formula; symmetry; case; observed; theory; remark; result
Ti2Ni9Zn; P4/mmm; -; -; mTASK; -; "density of states within about 0.4 eV of the Fermi level 0.502 states/eV per atom; spin polarisation near the Fermi level -52.83 %; largest spin moment on one atom 0.640 μB"
BaGa3Si; I4mm; neutral Si-on-Ga antisite (4-fold site), 45-atom cell; -; BEEF-vdW; -; density of states within about 0.4 eV of the Fermi level 0.302 states/eV per atom
Ni3Cu4; C2/m; -; -; DFT (PBEsol); -; volume 10.9 Å³ per atom
KMnVF6; P312; (11-20) surface, 10.9 Å film; -; r2SCAN meta-GGA; doubtful; surface energy 0.43 J/m²
VMnAl2; P4/mmm; -; -; DFT (PBEsol); -; "lattice constant a 2.675 Å; lattice constant c 7.485 Å"
PtCu3 (100); I4/mmm; 5.6 Å thick film; -; DFT-LDA; doubtful: it includes the strain energy of another functional's geometry; surface energy 2.15 J/m²
Mo4Cr5; I4/mmm; -; -; SCAN; -; density of states within about 0.4 eV of the Fermi level 0.719 states/eV per atom
CsBeCl3 (110); C2/m; 20.9 Å thick film; -; HSE06 hybrid DFT; -; surface energy 0.10 J/m²
ordered Sb2Se1.5Te1.5 (100); Immm; 8.5 Å thick film; -; r²SCAN+rVV10; doubtful; density of states within about 0.2 eV of the Fermi level 0.349 states/eV per atom
Sr3Ga2Al2; C2/m; -; -; DFT (PBEsol); -; density of states within about 0.4 eV of the Fermi level 0.643 states/eV per atom
Ti3NbAl12; Im-3m; -; -; r2SCAN meta-GGA; -; "density of states within about 0.4 eV of the Fermi level 0.538 states/eV per atom; energy of mixing from TiAl3 and NbAl3 in the Pm-3m structure 1.054 meV/atom"
K2AuAsS4; P21/m; neutral S-on-Au antisite, 32-atom cell; -; HSE06 hybrid DFT; doubtful; computed widest gap near the Fermi level 1.373 eV
Mg5Sb (100); Cmmm; 11.1 Å thick film; -; r²SCAN+D3(BJ); -; work function 3.66 eV
CrIr (101); P4/mmm; 4.3 Å thick film; -; vdW-DF; doubtful: it includes the strain energy of another functional's geometry; surface energy 2.26 J/m²
YPd2Zn4 (100); P42/mnm; 11.0 Å thick film; -; DFT-LDA; -; work function 4.43 eV
ordered RhZn2Ge0.5Si0.5; P-6m2; -; -; optB88-vdW; doubtful: it includes the strain energy of another functional's geometry; formation energy -0.25 eV per atom
SnGe5; P21; substitutional antimony on the germanium site (SbGe) (site 5 of 5), 1 of 20 replaced; -; DFT (PBEsol); -; substitution energy 0.25 eV
PdAg2; Pnma; (001) surface, 13.6 Å film; -; DFT (PBEsol); -; work function 4.73 eV
Ba2In2O5; Pmm2; neutral missing oxygen atom (VO) (site 2 of 4), calculated in a cell of 36 atoms; Ba2In2O5 (Ima2): optical gap 2.94 eV (at an unstated temperature, by diffuse reflectance spectroscopy, on a polycrystal); DD-RSH-CAM; doubtful; computed widest gap near the Fermi level 1.378 eV
ordered KC2N2I0.5Br0.5; C2/m; -; -; r2SCAN meta-GGA; doubtful: the cell and its end members may not have kept one structure; energy of mixing from KC2N2I and KC2N2Br in the C2/m structure 0.748 meV/atom
WFe4Zn; F-43m; neutral antisite iron on the zinc sublattice (FeZn), calculated in a cell of 24 atoms; -; AM05; -; "density of states within about 0.4 eV of the Fermi level 0.949 states/eV per atom; spin polarisation near the Fermi level -11.57 %; net spin moment of the cell 27.95 μB; largest spin moment on one atom 2.580 μB"
Ba2Rh (101); P42/mnm; 7.7 Å thick film; -; r²SCAN+SOC; -; surface energy 0.42 J/m²
BaSr2IrO6; C2/m; -; -; DFT-LDA; -; net magnetic moment 0.20 μB per atom
NiAl3; Pmmm; neutral missing aluminum atom (VAl) (next to 10 Al and 2 Ni), 32-atom cell, Ni-rich growth conditions; -; AM05; doubtful: it includes the strain energy of another functional's geometry; formation energy 0.21 eV
Pb3CdSSe3; Cm; (010) surface, 8.4 Å film; -; r2SCAN meta-GGA; -; ionization potential 4.95 eV
Zr2Ti3NbN6; Pmm2; neutral missing nitrogen atom (VN) (site 6 of 6), calculated in a cell of 48 atoms; -; HSE03; -; density of states within about 0.4 eV of the Fermi level 0.357 states/eV per atom
BaHo2PdO5 (101); P4/mbm; 4.3 Å thick film; -; DFT (PBEsol); -; ionization potential 3.53 eV
HfNb2P; Cmcm; (010) surface, 4.9 Å film; -; DFT (PBEsol); -; work function 3.77 eV
Heusler YCu2In (110); Fm-3m; 9.2 Å thick film; -; DFT-LDA; doubtful: the cells may differ in a second way, such as a distortion that only some of them made, so their differences needn't come from the stated change; work function 3.70 eV
Mn; R-3m; -; Mn (I-43m): volume 12.20 Å³/atom (diffraction); PET-OMat-S (machine-learned potential); -; volume 10.8 Å³ per atom
Sb5Se5S2 (100); C2/m; 13.1 Å thick film; -; DFT (PBEsol); -; surface energy 0.31 J/m²
SrH2S2; P-3m1; neutral missing hydrogen atom (VH), 45-atom cell, chemical potentials of the pure elements; -; HSE06+D3(BJ); doubtful: it includes the strain energy of another functional's geometry; formation energy 1.81 eV